Relaxed structures from a DFT study of P on O's site in ZnO (P63mc)

They can include metastable forms and reference structures, such as a clean host or a free molecule. Learned potentials proposed many of the starting structures, and made any amorphous part.

A periodic cell (O35PZn36, charge +7), relaxed in r2SCAN with forces of up to 0.34 eV/Å left:
72
Lattice="9.7064 0 0 4.8532 8.406 0 0 0 10.4233" pbc="T T T"
O 1.609 1.001 0.022
P 1.562 1.102 1.589
O 6.551 1.966 1.913
O 8.15 4.627 1.895
O 13.009 7.548 1.923
O 9.967 1.832 1.952
O 4.813 4.756 1.963
O 9.685 7.55 1.966
O 2.825 1.85 2.086
O 6.465 8.09 2.192
Zn 5.045 0.995 2.504
Zn 8.108 0.969 2.567
Zn 6.45 3.827 2.552
Zn 8.323 6.364 2.591
Zn 4.841 6.61 2.631
Zn 11.377 6.925 2.634
Zn 9.459 3.564 2.741
Zn 3.483 3.653 2.71
Zn 2.769 0.24 3.839
O 4.624 0.991 4.44
O 8.083 1.033 4.508
O 6.435 3.816 4.493
O 11.31 6.592 4.493
O 8.008 6.725 4.505
O 3.2 3.792 4.569
O 9.691 3.785 4.589
O 4.865 6.611 4.559
Zn 6.445 1.96 5.117
O 1.664 0.955 5.235
Zn 4.85 4.745 5.196
Zn 8.021 4.737 5.178
Zn 11.31 4.761 5.201
Zn 9.765 7.513 5.238
Zn 12.943 7.554 5.157
Zn 9.64 1.926 5.299
Zn 3.349 2.144 5.553
Zn 6.322 7.273 5.592
O 6.404 1.957 7.053
O 4.834 4.741 7.137
O 8.022 4.751 7.105
O 9.69 7.545 7.146
O 12.913 7.536 7.094
O 11.297 4.779 7.162
Zn 1.613 0.985 7.356
O 9.656 1.948 7.389
O 3.26 1.982 7.533
O 6.452 7.473 7.547
Zn 7.945 0.964 7.689
Zn 9.649 3.897 7.676
Zn 4.959 0.94 7.82
Zn 6.43 3.793 7.767
Zn 3.217 3.96 7.81
Zn 4.678 6.539 7.838
Zn 8.199 6.526 7.824
Zn 11.316 6.654 7.772
O 8.026 0.96 9.689
Zn 9.591 1.967 9.719
O 6.437 3.813 9.737
O 9.708 3.837 9.735
O 4.892 0.977 9.814
Zn 3.34 2.008 9.814
O 4.783 6.592 9.81
O 8.142 6.572 9.819
O 11.311 6.657 9.774
Zn 6.464 7.393 9.833
O 3.195 3.874 9.852
Zn 11.28 4.808 10.057
Zn 6.499 1.974 10.345
Zn 8.053 4.689 10.328
Zn 4.867 4.741 10.406
Zn 9.704 7.544 10.396
Zn 12.923 7.562 10.379

A periodic cell (O35PZn36, charge +6, atomic moments summing to 0.6 μB), relaxed in r2SCAN with forces of up to 0.35 eV/Å left:
72
Lattice="9.7064 0 0 4.8532 8.406 0 0 0 10.4233" pbc="T T T"
O 1.593 0.995 0.025
Zn 4.875 4.733 -0.001
Zn 11.289 4.781 0.01
P 1.54 1.083 1.599
O 6.553 1.953 1.909
O 8.149 4.616 1.902
O 9.954 1.83 1.961
O 4.801 4.741 1.976
O 9.696 7.524 1.974
O 12.969 7.542 1.952
O 2.805 1.814 2.11
O 6.433 8.063 2.189
Zn 5.097 0.945 2.546
Zn 11.368 6.641 2.549
Zn 8.111 0.975 2.596
Zn 3.209 3.827 2.594
Zn 6.446 3.805 2.561
Zn 9.774 3.78 2.565
Zn 8.314 6.354 2.597
Zn 4.817 6.601 2.628
Zn 2.791 0.272 3.822
O 4.645 0.988 4.474
O 8.083 1.029 4.539
O 3.194 3.803 4.522
O 6.439 3.818 4.506
O 9.708 3.809 4.495
O 11.313 6.589 4.469
O 8.009 6.747 4.507
O 4.853 6.614 4.563
Zn 6.453 1.967 5.13
Zn 8.057 4.714 5.131
O 1.669 0.976 5.221
Zn 9.652 1.975 5.228
Zn 4.832 4.734 5.158
Zn 11.309 4.763 5.197
Zn 9.79 7.504 5.234
Zn 12.917 7.546 5.151
Zn 3.352 2.182 5.535
Zn 6.323 7.291 5.558
O 6.404 1.956 7.069
O 4.816 4.729 7.121
O 8.04 4.746 7.077
O 11.304 4.775 7.142
O 12.887 7.526 7.106
O 9.712 7.527 7.152
Zn 1.594 1.023 7.341
O 9.64 1.982 7.358
O 3.259 1.993 7.527
O 6.446 7.496 7.522
Zn 7.96 0.967 7.684
Zn 6.433 3.806 7.748
Zn 9.675 3.925 7.725
Zn 4.945 0.934 7.805
Zn 4.676 6.534 7.815
Zn 8.191 6.528 7.796
Zn 11.315 6.608 7.841
Zn 3.194 3.974 7.862
O 8.034 0.951 9.691
O 6.443 3.808 9.726
O 4.891 0.962 9.803
Zn 9.571 2 9.755
O 9.742 3.864 9.763
O 4.782 6.585 9.795
O 8.14 6.576 9.794
O 11.316 6.594 9.828
Zn 6.462 7.401 9.804
Zn 3.349 2.007 9.861
O 3.179 3.872 9.879
Zn 8.054 4.696 10.339
Zn 6.496 1.964 10.351
Zn 9.71 7.532 10.405
Zn 12.923 7.553 10.406

A periodic cell (O35PZn36, charge +3), relaxed in r2SCAN with forces of up to 0.33 eV/Å left:
72
Lattice="9.7064 0 0 4.8532 8.406 0 0 0 10.4233" pbc="T T T"
O 1.551 0.935 0.142
Zn 11.3 4.688 0.05
Zn 12.912 7.49 0.051
P 1.918 0.711 1.705
O 3.283 1.499 1.783
O 6.775 7.537 1.755
O 4.774 4.707 1.93
O 8.013 4.706 1.945
O 9.816 7.407 1.937
O 6.388 1.923 1.953
O 11.223 4.556 2.015
O 12.992 7.624 2.019
Zn 8.069 1.174 2.587
Zn 9.496 3.609 2.579
Zn 3.188 3.813 2.622
Zn 6.399 3.783 2.59
Zn 4.778 6.538 2.602
Zn 11.415 6.484 2.57
Zn 4.997 0.796 2.652
Zn 8.28 6.47 2.65
Zn 10.324 1.495 3.332
O 3.21 3.712 4.543
O 6.42 3.779 4.547
O 11.36 6.529 4.524
O 4.872 6.573 4.53
O 4.808 0.93 4.575
O 8.062 0.986 4.637
O 9.643 3.773 4.64
O 8.078 6.614 4.573
O 1.427 1.052 5.035
Zn 3.249 1.89 5.225
Zn 6.4 1.927 5.189
Zn 4.815 4.695 5.193
Zn 8.01 4.739 5.184
Zn 11.291 4.683 5.183
Zn 6.46 7.462 5.225
Zn 9.767 7.454 5.194
Zn 12.935 7.504 5.171
Zn 9.365 2.099 5.607
O 8.042 4.669 7.149
O 9.75 7.452 7.145
O 12.928 7.482 7.138
O 6.454 1.902 7.152
O 4.822 4.682 7.152
O 11.313 4.682 7.151
Zn 1.588 0.959 7.322
O 3.254 1.885 7.251
O 6.459 7.456 7.258
O 9.642 1.912 7.548
Zn 4.887 0.895 7.734
Zn 8.141 6.531 7.711
Zn 7.94 0.868 7.838
Zn 3.208 3.786 7.77
Zn 6.429 3.754 7.787
Zn 9.683 3.908 7.836
Zn 4.786 6.528 7.76
Zn 11.35 6.527 7.817
O 4.912 0.87 9.716
O 8.184 6.521 9.693
O 8.027 0.919 9.812
O 3.185 3.76 9.771
O 6.434 3.763 9.767
O 9.695 3.802 9.809
O 11.373 6.509 9.79
O 4.787 6.555 9.76
Zn 9.59 1.941 10.029
Zn 3.44 1.946 10.147
Zn 6.498 7.234 10.083
Zn 6.445 1.911 10.414
Zn 4.819 4.683 10.374
Zn 8.049 4.684 10.407
Zn 9.768 7.438 10.398

A periodic cell (O69PZn70, charge +3), relaxed in r2SCAN:
140
Lattice="9.7064 5.604 -5.2116 3.2355 11.208 5.2116 11.3242 -2.802 5.2116" pbc="T T T"
P 11.743 6.276 -3.64
O 11.734 4.711 -3.521
O 8.141 4.807 -3.218
Zn 9.566 3.688 -2.571
Zn 6.499 3.782 -2.625
Zn 7.998 6.712 -2.619
Zn 10.36 7.096 -2.156
O 6.478 3.732 -0.651
O 9.718 3.779 -0.656
O 12.908 3.78 -0.615
O 16.15 3.751 -0.629
O 14.506 6.545 -0.626
O 8.064 6.557 -0.633
O 9.692 9.323 -0.65
O 12.936 9.323 -0.635
O 11.331 12.094 -0.65
O 19.424 3.791 -0.543
O 11.143 6.648 -0.471
Zn 3.505 1.953 -0.375
Zn 8.086 10.305 -0.054
O 1.622 0.906 0.034
Zn 6.555 1.866 -0.021
Zn 9.737 1.912 0.042
Zn 12.932 1.9 0.025
Zn 4.881 4.684 -0.014
Zn 8.077 4.688 0.006
Zn 11.306 4.734 0.013
Zn 14.548 4.678 0.041
Zn 17.73 4.706 -0.004
Zn 6.417 7.47 -0.016
Zn 12.885 7.464 0.012
Zn 16.123 7.494 0.04
Zn 11.3 10.245 0.023
Zn 14.564 10.272 0.044
Zn 12.926 13.026 -0.019
Zn 9.51 7.572 0.268
O 3.412 1.41 1.662
O 8.15 10.265 1.916
O 9.808 13.136 1.944
O 6.511 1.863 1.951
O 9.744 1.886 2.01
O 12.917 1.872 2
O 16.203 1.885 1.968
O 1.53 4.559 1.988
O 4.841 4.62 1.961
O 8.07 4.655 1.967
O 11.299 4.691 1.979
O 14.506 4.68 1.999
O 17.693 4.722 1.977
O 6.466 7.418 1.952
O 12.906 7.477 1.98
O 16.101 7.507 2.016
O 19.32 7.532 1.98
O 11.334 10.286 1.981
O 14.544 10.289 2.011
O 17.747 10.265 2.034
O 12.984 13.126 1.951
O 16.19 13.06 1.981
O 9.649 7.488 2.158
Zn 14.564 1.003 2.547
Zn 6.579 9.283 2.501
Zn 8.225 12.126 2.479
Zn 8.136 0.949 2.622
Zn 6.478 3.71 2.628
Zn 12.892 3.744 2.62
Zn 16.111 3.743 2.608
Zn 9.695 3.759 2.623
Zn 4.861 6.52 2.606
Zn 11.312 6.541 2.645
Zn 14.505 6.541 2.639
Zn 20.842 6.521 2.57
Zn 17.713 6.585 2.615
Zn 12.935 9.332 2.625
Zn 19.393 9.387 2.615
Zn 11.375 12.14 2.613
Zn 17.813 12.129 2.623
Zn 14.572 12.153 2.625
Zn 5.072 0.801 2.674
Zn 11.328 0.936 2.686
Zn 3.212 3.95 2.678
Zn 8.043 6.48 2.684
Zn 9.74 9.377 2.689
Zn 16.14 9.352 2.693
Zn 16.396 14.843 2.682
O 3.173 9.308 4.548
O 6.601 9.283 4.485
O 8.228 12.07 4.464
O 8.034 0.963 4.595
O 14.545 0.977 4.555
O 6.449 3.738 4.592
O 12.908 3.703 4.598
O 16.144 3.729 4.579
O 9.682 3.757 4.593
O 4.858 6.531 4.58
O 8.095 6.503 4.637
O 11.34 6.529 4.614
O 14.542 6.519 4.626
O 17.786 6.544 4.6
O 9.779 9.334 4.638
O 12.964 9.34 4.597
O 19.439 9.377 4.601
O 11.399 12.148 4.582
O 14.566 12.178 4.593
O 17.787 12.177 4.611
O 21.051 12.169 4.587
O 11.275 0.896 4.671
O 16.188 9.346 4.713
Zn 4.891 9.996 4.819
Zn 9.637 1.914 5.205
Zn 12.907 1.853 5.212
Zn 14.519 4.639 5.211
Zn 11.307 4.669 5.215
Zn 6.49 7.433 5.227
Zn 16.157 7.428 5.211
Zn 9.713 7.456 5.216
Zn 12.928 7.486 5.235
Zn 8.155 10.249 5.222
Zn 14.523 10.329 5.207
Zn 17.843 10.32 5.199
Zn 21.084 10.296 5.178
Zn 19.426 13.096 5.2
Zn 22.639 13.114 5.216
Zn 8.064 4.647 5.272
Zn 11.375 10.287 5.259
Zn 11.041 -0.778 5.628
O 14.535 4.593 7.192
O 11.321 4.656 7.196
O 9.723 7.431 7.201
O 12.948 7.502 7.217
O 8.214 10.203 7.181
O 11.398 10.287 7.234
O 14.581 10.292 7.225
O 16.193 7.425 7.282
O 17.852 10.281 7.263
Zn 16.207 9.332 7.406
Zn 14.499 6.465 7.75
Zn 12.892 3.687 7.807
Zn 11.346 6.524 7.816
Zn 9.825 9.279 7.82
Zn 12.989 9.349 7.894

A periodic cell (O35PZn36, charge +5), relaxed in r2SCAN with forces of up to 0.35 eV/Å left:
72
Lattice="9.7064 0 0 4.8532 8.406 0 0 0 10.4233" pbc="T T T"
O 1.581 0.984 0.029
Zn 4.863 4.734 0.012
Zn 11.294 4.747 0.273
P 1.516 1.071 1.608
O 9.928 1.833 1.941
O 6.569 1.951 1.9
O 8.161 4.609 1.926
O 4.785 4.728 1.989
O 9.713 7.489 1.98
O 12.923 7.52 1.965
O 2.779 1.782 2.138
O 6.385 8.043 2.177
Zn 9.958 3.932 2.498
Zn 3.019 3.986 2.542
Zn 11.363 6.404 2.481
Zn 5.205 0.865 2.589
Zn 8.127 0.961 2.589
Zn 6.441 3.803 2.559
Zn 8.298 6.355 2.606
Zn 4.798 6.594 2.616
Zn 2.843 0.321 3.788
O 9.718 3.827 4.449
O 11.303 6.594 4.437
O 4.684 0.992 4.492
O 8.088 1.033 4.536
O 3.192 3.825 4.489
O 6.45 3.832 4.512
O 8.01 6.777 4.506
O 4.843 6.622 4.561
Zn 6.472 1.985 5.138
Zn 4.825 4.736 5.138
Zn 8.086 4.709 5.12
Zn 12.89 7.545 5.132
O 1.683 0.982 5.183
Zn 9.67 2 5.176
Zn 11.308 4.773 5.198
Zn 9.803 7.499 5.243
Zn 3.357 2.215 5.502
Zn 6.322 7.327 5.524
O 6.411 1.961 7.083
O 4.81 4.726 7.114
O 8.054 4.746 7.074
O 11.31 4.769 7.134
O 12.868 7.526 7.098
O 9.726 7.523 7.165
Zn 1.588 1.04 7.319
O 9.633 1.992 7.293
O 3.261 1.999 7.478
O 6.439 7.507 7.504
Zn 7.982 0.968 7.679
Zn 6.436 3.821 7.748
Zn 4.928 0.945 7.797
Zn 9.69 3.919 7.754
Zn 4.668 6.539 7.789
Zn 8.184 6.535 7.779
Zn 3.188 3.97 7.892
Zn 11.321 6.583 7.884
O 8.036 0.937 9.696
O 6.446 3.809 9.735
O 4.876 0.939 9.803
O 9.763 3.882 9.773
O 4.775 6.582 9.778
O 8.13 6.58 9.781
Zn 6.452 7.412 9.79
Zn 3.36 2.014 9.941
Zn 9.524 2.037 9.87
O 3.159 3.869 9.884
O 11.319 6.524 9.851
Zn 6.481 1.953 10.345
Zn 8.064 4.705 10.367
Zn 9.73 7.493 10.41
Zn 12.9 7.528 10.419

A periodic cell (O69PZn70, charge +5), relaxed in r2SCAN with forces of up to 0.12 eV/Å left:
140
Lattice="9.7064 5.604 -5.2116 3.2355 11.208 5.2116 11.3242 -2.802 5.2116" pbc="T T T"
P 11.204 6.578 -3.67
O 9.914 7.35 -3.351
O 8.111 4.697 -3.271
O 12.484 7.305 -3.184
O 11.243 5.135 -3.123
Zn 9.649 3.742 -2.589
Zn 6.468 3.757 -2.641
Zn 8.058 6.508 -2.59
Zn 12.647 5.82 -1.572
O 6.449 3.758 -0.662
O 12.893 3.911 -0.727
O 8.152 6.543 -0.658
O 14.423 6.525 -0.681
O 9.774 9.328 -0.734
O 12.919 9.381 -0.695
O 11.325 12.116 -0.674
O 9.694 3.75 -0.644
O 16.129 3.766 -0.639
Zn 3.412 1.975 -0.397
O 11.416 6.517 -0.299
Zn 6.543 1.904 -0.059
O 1.597 0.914 -0.046
Zn 9.696 1.88 0.009
Zn 12.937 1.924 -0.027
Zn 4.856 4.687 -0.002
Zn 8.06 4.68 0.007
Zn 17.745 4.684 0.004
Zn 6.513 7.439 -0.012
Zn 9.744 7.496 -0.019
Zn 8.16 10.25 -0.048
Zn 14.544 10.288 0.026
Zn 12.929 13.056 -0.035
Zn 14.596 4.66 0.141
Zn 16.181 7.51 0.089
Zn 11.315 10.29 0.052
Zn 11.16 4.612 0.249
Zn 12.934 7.702 0.242
O 6.567 1.941 1.92
O 12.972 1.958 1.921
O 8.15 10.261 1.939
O 16.184 12.966 1.923
O 9.759 13.105 1.938
O 13 13.141 1.944
O 4.823 -0.893 1.979
O 9.737 1.916 1.98
O 16.195 1.915 1.961
O 4.704 4.578 1.972
O 8.044 4.664 1.972
O 17.848 4.689 1.968
O 6.474 7.403 1.967
O 19.549 7.392 2.011
O 9.719 7.489 1.967
O 16.214 7.454 2.045
O 14.583 10.244 2.014
O 17.78 10.183 2.03
O 11.363 10.293 2.001
O 14.559 4.686 2.059
O 12.994 7.511 2.142
O 11.313 4.637 2.153
Zn 6.601 9.255 2.518
Zn 8.185 12.119 2.514
Zn 8.178 0.972 2.631
Zn 11.38 1.083 2.597
Zn 14.565 1.051 2.577
Zn 6.404 3.791 2.622
Zn 16.22 3.767 2.624
Zn 2.947 3.967 2.577
Zn 4.863 6.474 2.591
Zn 8.135 6.525 2.604
Zn 17.873 6.541 2.645
Zn 11.323 6.557 2.624
Zn 21.326 6.782 2.55
Zn 9.76 9.333 2.627
Zn 19.429 9.293 2.609
Zn 17.831 12.038 2.599
Zn 14.536 12.108 2.604
Zn 11.371 12.181 2.575
Zn 16.466 14.659 2.606
Zn 5.287 0.841 2.663
Zn 12.956 3.748 2.747
Zn 9.627 3.754 2.699
Zn 14.599 6.543 2.716
Zn 16.165 9.314 2.737
Zn 12.957 9.395 2.718
O 9.629 -1.899 4.53
O 3.165 9.328 4.529
O 11.355 12.15 4.548
O 8.055 0.951 4.604
O 11.375 1.041 4.606
O 14.478 1.003 4.597
O 6.421 3.714 4.591
O 16.204 3.735 4.589
O 4.842 6.53 4.566
O 8.102 6.501 4.58
O 11.33 6.53 4.602
O 17.832 6.524 4.624
O 6.543 9.313 4.555
O 9.726 9.328 4.601
O 19.418 9.329 4.594
Zn 4.855 10.116 4.58
O 8.145 12.117 4.554
O 20.996 12.144 4.552
O 14.571 12.198 4.581
O 17.771 12.188 4.576
O 9.664 3.735 4.655
O 12.945 3.674 4.708
O 14.591 6.523 4.688
O 12.963 9.376 4.682
Zn 11.093 -0.788 4.802
O 16.185 9.345 4.796
Zn 6.481 7.41 5.144
Zn 14.58 4.633 5.232
Zn 11.306 4.67 5.207
Zn 16.223 7.403 5.248
Zn 9.706 7.45 5.2
Zn 12.936 7.473 5.188
Zn 8.132 10.261 5.179
Zn 11.312 10.301 5.21
Zn 17.874 10.334 5.207
Zn 21.047 10.28 5.161
Zn 14.527 10.367 5.25
Zn 19.412 13.094 5.198
Zn 22.596 13.055 5.188
Zn 9.674 1.893 5.258
Zn 8.035 4.658 5.256
Zn 12.938 1.883 5.509
O 11.339 4.617 7.196
O 14.547 4.585 7.206
O 9.675 7.461 7.187
O 12.903 7.462 7.169
O 11.286 10.327 7.194
Zn 16.192 9.364 7.306
O 14.548 10.341 7.33
O 17.84 10.322 7.291
O 16.196 7.444 7.388
Zn 14.457 6.455 7.721
Zn 12.873 9.313 7.728
Zn 12.93 3.657 7.781
Zn 11.299 6.498 7.788
Zn 9.758 9.295 7.816

A periodic cell (O35PZn36, charge +6, net moment 1 μB), relaxed in HSE06 with forces of up to 0.30 eV/Å left:
72
Lattice="9.7064 0 0 4.8532 8.406 0 0 0 10.4233" pbc="T T T"
O 1.592 0.994 0.026
P 1.545 1.087 1.6
O 6.559 1.951 1.922
O 8.15 4.632 1.92
O 12.973 7.541 1.945
O 9.952 1.829 1.964
O 4.81 4.739 1.982
O 9.701 7.532 1.972
O 2.811 1.821 2.11
O 6.429 8.066 2.19
Zn 5.113 0.941 2.549
Zn 8.115 0.963 2.598
Zn 3.259 3.803 2.631
Zn 6.457 3.807 2.567
Zn 9.73 3.754 2.605
Zn 8.319 6.372 2.596
Zn 4.803 6.595 2.639
Zn 11.371 6.69 2.572
Zn 2.795 0.28 3.812
O 4.638 0.988 4.464
O 8.083 1.025 4.538
O 3.201 3.808 4.545
O 6.441 3.819 4.511
O 9.699 3.797 4.522
O 11.304 6.602 4.484
O 8.001 6.758 4.499
O 4.846 6.615 4.572
Zn 6.463 1.973 5.133
Zn 8.053 4.715 5.146
O 1.675 0.968 5.211
Zn 9.653 1.96 5.234
Zn 4.84 4.741 5.17
Zn 11.303 4.768 5.186
Zn 9.769 7.507 5.236
Zn 12.914 7.545 5.166
Zn 3.348 2.174 5.526
Zn 6.321 7.302 5.547
O 6.411 1.955 7.07
O 4.825 4.736 7.129
O 8.043 4.753 7.087
O 11.304 4.774 7.138
O 12.89 7.527 7.114
O 9.705 7.537 7.151
Zn 1.596 1.008 7.315
O 9.647 1.965 7.36
O 3.254 1.986 7.509
O 6.442 7.49 7.516
Zn 7.964 0.961 7.687
Zn 9.674 3.909 7.708
Zn 4.947 0.945 7.807
Zn 6.437 3.807 7.754
Zn 3.204 3.967 7.84
Zn 4.677 6.537 7.819
Zn 8.189 6.536 7.802
Zn 11.311 6.616 7.822
O 8.031 0.953 9.695
O 6.445 3.808 9.738
O 9.719 3.852 9.746
O 4.887 0.965 9.805
Zn 3.344 2 9.845
Zn 9.564 1.994 9.761
O 4.785 6.588 9.797
O 8.133 6.578 9.798
O 11.312 6.601 9.813
Zn 6.46 7.402 9.802
O 3.193 3.86 9.858
Zn 11.288 4.771 10.325
Zn 6.494 1.963 10.355
Zn 4.873 4.738 10.421
Zn 8.055 4.701 10.35
Zn 9.709 7.527 10.396
Zn 12.916 7.55 10.393

A periodic cell (O35PZn36, charge +5), relaxed in HSE06:
72
Lattice="9.7064 0 0 4.8532 8.406 0 0 0 10.4233" pbc="T T T"
O 1.593 0.985 0.026
Zn 4.86 4.732 0.015
Zn 11.296 4.755 0.199
P 1.509 1.054 1.605
O 9.928 1.832 1.937
O 6.577 1.953 1.914
O 8.164 4.617 1.933
O 4.791 4.728 1.994
O 9.718 7.503 1.977
O 12.925 7.522 1.962
O 2.774 1.767 2.128
O 6.388 8.027 2.178
Zn 9.949 3.931 2.516
Zn 11.364 6.436 2.5
Zn 5.204 0.876 2.583
Zn 8.133 0.957 2.594
Zn 6.451 3.808 2.566
Zn 3.038 3.979 2.554
Zn 8.312 6.363 2.597
Zn 4.781 6.589 2.628
Zn 2.836 0.32 3.777
O 4.671 0.989 4.48
O 8.084 1.029 4.538
O 3.198 3.825 4.502
O 6.446 3.825 4.52
O 9.709 3.82 4.465
O 11.301 6.603 4.456
O 8.004 6.779 4.495
O 4.836 6.618 4.572
Zn 6.475 1.981 5.149
Zn 8.077 4.703 5.13
O 1.681 0.977 5.177
Zn 9.661 1.995 5.187
Zn 4.828 4.736 5.152
Zn 11.304 4.772 5.183
Zn 9.784 7.5 5.235
Zn 12.891 7.545 5.152
Zn 3.352 2.204 5.493
Zn 6.323 7.331 5.515
O 6.42 1.955 7.091
O 4.817 4.728 7.125
O 8.054 4.749 7.081
O 11.306 4.769 7.127
O 12.876 7.527 7.113
O 9.713 7.532 7.158
Zn 1.593 1.034 7.3
O 9.64 1.984 7.29
O 3.263 1.994 7.467
O 6.438 7.505 7.503
Zn 7.993 0.968 7.691
Zn 9.69 3.906 7.741
Zn 4.933 0.949 7.801
Zn 6.439 3.817 7.755
Zn 4.674 6.537 7.798
Zn 8.183 6.537 7.788
Zn 3.189 3.964 7.867
Zn 11.311 6.59 7.853
O 8.04 0.946 9.704
O 6.449 3.812 9.744
O 4.881 0.952 9.804
O 9.753 3.874 9.759
O 11.311 6.545 9.827
O 4.775 6.581 9.785
O 8.127 6.582 9.789
Zn 6.449 7.407 9.797
Zn 3.358 2.015 9.93
Zn 9.532 2.033 9.893
O 3.169 3.867 9.861
Zn 6.487 1.959 10.354
Zn 8.069 4.705 10.371
Zn 9.724 7.504 10.406
Zn 12.896 7.528 10.412

A periodic cell (O35PZn36, charge +3), relaxed in HSE06 with forces of up to 0.12 eV/Å left:
72
Lattice="9.7064 0 0 4.8532 8.406 0 0 0 10.4233" pbc="T T T"
Zn 11.309 4.689 0.042
Zn 12.923 7.484 0.041
O 1.558 0.932 0.127
P 1.93 0.705 1.683
O 6.798 7.538 1.746
O 3.294 1.486 1.757
O 4.78 4.713 1.937
O 9.813 7.407 1.936
O 6.384 1.918 1.95
O 11.229 4.572 2.01
O 8.008 4.705 1.957
O 12.993 7.612 2.011
Zn 8.052 1.163 2.593
Zn 9.499 3.637 2.599
Zn 3.185 3.843 2.624
Zn 6.4 3.776 2.599
Zn 4.772 6.54 2.608
Zn 11.409 6.495 2.583
Zn 4.996 0.792 2.654
Zn 8.287 6.468 2.658
Zn 10.347 1.489 3.322
O 3.211 3.72 4.538
O 11.35 6.535 4.536
O 4.865 6.579 4.531
O 4.8 0.933 4.572
O 8.046 0.984 4.642
O 6.416 3.774 4.554
O 8.07 6.603 4.578
O 9.645 3.78 4.659
O 1.43 1.05 5.027
Zn 3.245 1.899 5.215
Zn 6.395 1.92 5.19
Zn 4.817 4.7 5.189
Zn 8.007 4.728 5.193
Zn 11.293 4.687 5.186
Zn 6.453 7.461 5.22
Zn 9.752 7.458 5.191
Zn 12.925 7.508 5.175
Zn 9.365 2.086 5.579
O 9.743 7.456 7.142
O 12.927 7.482 7.148
O 3.242 1.882 7.243
O 6.45 1.903 7.157
O 4.825 4.682 7.152
O 8.048 4.671 7.161
O 11.314 4.681 7.159
Zn 1.577 0.958 7.296
O 6.459 7.457 7.256
O 9.638 1.911 7.525
Zn 4.88 0.898 7.727
Zn 8.14 6.533 7.72
Zn 7.944 0.873 7.838
Zn 3.211 3.784 7.77
Zn 6.436 3.756 7.797
Zn 9.687 3.897 7.845
Zn 4.789 6.528 7.761
Zn 11.343 6.531 7.814
O 4.911 0.878 9.707
O 8.179 6.514 9.7
O 8.036 0.918 9.815
O 3.196 3.756 9.773
O 6.439 3.759 9.78
O 9.698 3.793 9.823
O 4.803 6.549 9.763
O 11.372 6.516 9.792
Zn 3.436 1.942 10.127
Zn 9.586 1.94 10.057
Zn 6.503 7.236 10.082
Zn 6.447 1.903 10.407
Zn 4.825 4.682 10.377
Zn 8.052 4.678 10.416
Zn 9.761 7.444 10.389

A periodic cell (O35PZn36, net moment 1 μB), relaxed in HSE06 with forces of up to 0.11 eV/Å left:
72
Lattice="9.7064 0 0 4.8532 8.406 0 0 0 10.4233" pbc="T T T"
Zn 4.855 4.672 0.017
Zn 9.716 7.479 0.002
P 9.716 1.867 1.913
O 3.241 1.843 1.982
O 6.457 1.859 1.979
O 4.83 4.649 1.989
O 8.038 4.741 1.962
O 11.316 4.697 1.978
O 6.508 7.383 1.962
O 12.925 7.444 1.976
O 9.723 7.486 1.986
Zn 4.847 0.938 2.606
Zn 3.205 3.72 2.594
Zn 6.472 3.744 2.587
Zn 4.858 6.527 2.586
Zn 11.317 6.531 2.61
Zn 8.121 6.551 2.624
Zn 1.774 0.755 2.731
Zn 9.646 3.945 2.715
Zn 7.865 0.788 2.78
O 4.87 0.938 4.577
O 3.244 3.743 4.571
O 6.47 3.747 4.569
O 4.861 6.533 4.568
O 8.112 6.554 4.593
O 11.332 6.556 4.581
O 1.681 0.902 4.685
O 8.049 0.912 4.698
O 9.71 3.81 4.68
Zn 9.727 1.884 5.122
Zn 3.281 1.896 5.229
Zn 6.441 1.91 5.246
Zn 4.856 4.673 5.213
Zn 8.053 4.699 5.234
Zn 11.367 4.699 5.227
Zn 6.475 7.425 5.238
Zn 12.962 7.426 5.248
Zn 9.723 7.486 5.235
O 9.714 1.873 7.13
O 3.275 1.891 7.188
O 6.447 1.894 7.2
O 4.854 4.671 7.191
O 8.055 4.691 7.19
O 11.364 4.694 7.187
O 6.471 7.434 7.192
O 12.951 7.44 7.201
O 9.717 7.481 7.205
Zn 1.644 0.923 7.692
Zn 8.079 0.929 7.704
Zn 9.709 3.766 7.691
Zn 3.244 3.743 7.846
Zn 8.1 6.544 7.842
Zn 4.857 0.936 7.855
Zn 6.463 3.749 7.85
Zn 4.859 6.526 7.852
Zn 11.326 6.542 7.853
O 1.679 0.906 9.65
O 9.712 3.808 9.647
O 8.057 0.917 9.667
O 4.865 0.945 9.824
O 3.234 3.736 9.821
O 6.477 3.742 9.822
O 4.859 6.542 9.822
O 8.104 6.549 9.805
O 11.336 6.546 9.821
Zn 9.728 1.885 10.087
Zn 3.215 1.856 10.412
Zn 6.509 1.864 10.407
Zn 8.12 4.669 10.41
Zn 11.302 4.663 10.413
Zn 6.483 7.501 10.41
Zn 12.955 7.508 10.408
